Within DFT (PBEsol), the (010) surface of W3Mo2Ni (Amm2) (8.1 Å film) is found to have a density of electronic states g(E) within roughly 0.2 eV on either side of the Fermi level of 0.896 states/eV per atom.
Within r2SCAN meta-GGA, Ag substituting for Pt (site 4 of 4) in Pt9CuSn2 (P4/mmm) (1 in 18) is found to have a lattice constant a of 3.980 Å, a c lattice constant of 11.94 Å, an average distance from the dopant site to its 12 nearest neighbors of 2.816 Å and an atomic volume change ΔΩ/Ω$_0$ of 0.551 %.
WCoGe$_2$Si$_2$ (P4/mmm) was studied in GAM, where its density of electronic states g(E) within roughly 0.4 eV on either side of the Fermi level equals 0.370 states/eV per atom.
Within PET-OMAD-S (machine-learned potential), BaPd$_2$InGe (P4/nmm) is found to have a formation energy per atom of -0.66 eV/atom.
Y$_3$AgGa$_{12}$ (P4/mmm) was studied in r2SCAN+SOC, where its density of electronic states g(E) within roughly 0.4 eV on either side of the Fermi level equals 0.316 states/eV per atom.
F replacing O (next to 2 Mn and 1 W) in Mn$_2$HfWO$_8$ (Cmmm) (substituted fraction x = 1/16) was studied in B3LYP (remark: not the ground state; doubtful), where its calculated max. energy gap near E$_F$ equals 0.708 eV and its calculated energy separation between the highest filled and lowest empty states equals 0.000 eV.
Mg4Au2Ag3 (P-3m1) was studied in HSE06 hybrid DFT, where its density of electronic states g(E) within roughly 0.4 eV on either side of the Fermi level equals 0.239 states/eV per atom.
Within DFT (PBEsol), Lu substituting for Zr in ZrS (P4/nmm) (1 in 16) is found to have a substitution energy E$_{sub}$ of -0.51 eV.
Within r2SCAN+D3(BJ)+SOC, Zn$_{26}$Cd (C2/m) is found to have a density of electronic states g(E) within roughly 0.4 eV on either side of the Fermi level of 0.191 states/eV per atom.
Within r2SCAN meta-GGA, the (11-20) SrCaAu$_2$Ga$_2$ surface (P-3m1) (9.1 Å thick) is found to have a density of electronic states g(E) within roughly 0.2 eV on either side of the Fermi level of 0.542 states/eV per atom.
the (100) VAlO$_3$ surface (P2$_1$/m) (19.6 Å thick) was studied in DFT (PBEsol) (remark: not the ground state; doubtful: two programs disagree under PBEsol), where its max. atomic spin moment m$_s$ equals 1.611 μB.
Within HSE06 hybrid DFT, the (100) surface of Ti2PtNi2 (P4/mbm) (13.4 Å film) is found to have a calculated band gap of 0.00 eV.
Within optB88-vdW, NbSn$_3$S$_8$ (C2/m) is found to have a calculated band gap of 0.00 eV.
Within MACE-MPA-0 (machine-learned potential), a neutral Si vacancy defect (site 9 of 15) in ordered Sn$_{0.0625}$Si$_{0.9375}$ (P3m1) (Si-rich case, periodic cell with 64 atoms) (remark: doubtful: the cells may differ in a second way, such as a distortion that only some of them made, so their differences needn't come from the stated change) is found to have a ΔE$_f$ of 2.83 eV.
A neutral N vacancy in ScTiSnN (P63mc) (32-atom cell) was studied in OFR2, where its density of electronic states g(E) within roughly 0.4 eV on either side of the Fermi level equals 0.551 states/eV per atom.
the (101) WFe$_5$Al$_4$ surface (P4/mmm) (11.3 Å thick) was studied in r2SCAN meta-GGA, where its ⟨d$_{NN}$⟩ equals 2.482 Å, its film thickness t from the outermost nuclear positions equals 11.09 Å and its minimum interatomic distance equals 2.419 Å.
When undoped GeBi2Te4 (R-3m) is measured, the band gap is 0.2 eV. Mo replacing Bi in GeBi$_2$Te$_4$ (R-3m) (substituted fraction x = 1/8) was studied in GW (G0W0@r2SCAN), where its calculated max. energy gap near E$_F$ equals 0.648 eV and its calculated energy separation between the highest filled and lowest empty states equals 0.648 eV.
ordered Hf$_{0.5}$Ti$_{4.5}$Ge$_3$ (P312) was studied in r2SCAN+SOC, where its density of electronic states g(E) within roughly 0.4 eV on either side of the Fermi level equals 0.677 states/eV per atom.
Within HSE06 hybrid DFT, Ca6AuSb2 (P-62m) (remark: doubtful: it includes the strain energy of another functional's geometry) is found to have a formation energy per atom of -0.84 eV/atom.
Within r2SCAN meta-GGA, neutral Zn on the Ag site in IrAg$_2$Zn$_5$ (C2/m) (periodic cell with 32 atoms) is found to have a density of electronic states g(E) within roughly 0.4 eV on either side of the Fermi level of 0.269 states/eV per atom.
A neutral N vacancy defect (site 6 of 6) in HfZr$_4$TiN$_6$ (P3m1) (36-atom simulation cell, with respect to the elemental phases) was studied in PET-MAD-S 1.6 (machine-learned potential), where its ΔE$_f$ equals 3.23 eV.
Nb$_4$Co$_2$Ag (Cmmm) was studied in r2SCAN+rVV10, where its density of electronic states g(E) within roughly 0.4 eV on either side of the Fermi level equals 0.947 states/eV per atom and its enthalpy of mixing ΔH$_{mix}$ from the P6/mmm end members Nb$_4$Co$_3$ and Nb$_4$Ag$_3$ equals 70.67 meV atom⁻¹.
Pb substituting for Ga (site 1 of 3) in La2Pt3InGa4 (C222) (1 in 12) was studied in rev-vdW-DF2 (remark: doubtful: it includes the strain energy of another functional's geometry), where its substitution energy E$_{sub}$ equals 1.53 eV.
the (100) ZrTaN$_3$ surface (Pnma) (11.4 Å thick) was studied in EV93, where its calculated band gap equals 0.48 eV.
Within HSE06 hybrid DFT, the (010) surface of SrSbS2I (P21/m) (13.1 Å film) (remark: doubtful: it includes the strain energy of another functional's geometry) is found to have a surface formation energy of 0.21 J m⁻².
the (110) La$_2$NiSn$_4$ surface (Amm2) (4.8 Å thick) was studied in r2SCAN meta-GGA, where its work function equals 3.45 eV.
Pb replacing Bi in La$_2$BiSbTe$_2$ (P-4m2) (substituted fraction x = 1/4) was studied in DFT (PBEsol), where its calculated energy separation between the highest filled and lowest empty states equals 0.000 eV.
Within r2SCAN meta-GGA, Zr$_2$TaGe$_2$ (P4/mbm) is found to have a formation energy per atom of -0.79 eV/atom.
Within HSE06 hybrid DFT, H replacing F in K$_3$SeO$_4$F (I4/mcm) (substituted fraction x = 1/4) is found to have a calculated max. energy gap near E$_F$ of 4.111 eV and a calculated energy separation between the highest filled and lowest empty states of 4.111 eV.
the (110) TiTaNiAu surface (P4mm) (4.5 Å thick) was studied in r2SCAN meta-GGA, where its surface formation energy equals 2.03 J m⁻².
Within r2SCAN+rVV10, the (001) cobalt phosphoselenide surface (P2$_1$3) (5.5 Å thick) is found to have a calculated band gap of 0.00 eV.
Experiment gives bulk CuAlTe2 (chalcopyrite, I-42d) a band gap of 2.06 eV (300 K). Within HISS, a 2D slab of copper aluminum ditelluride (Pm) (2 layers thick) is found to have a calculated smallest valence-to-conduction band gap at the same k-point of 2.148 eV.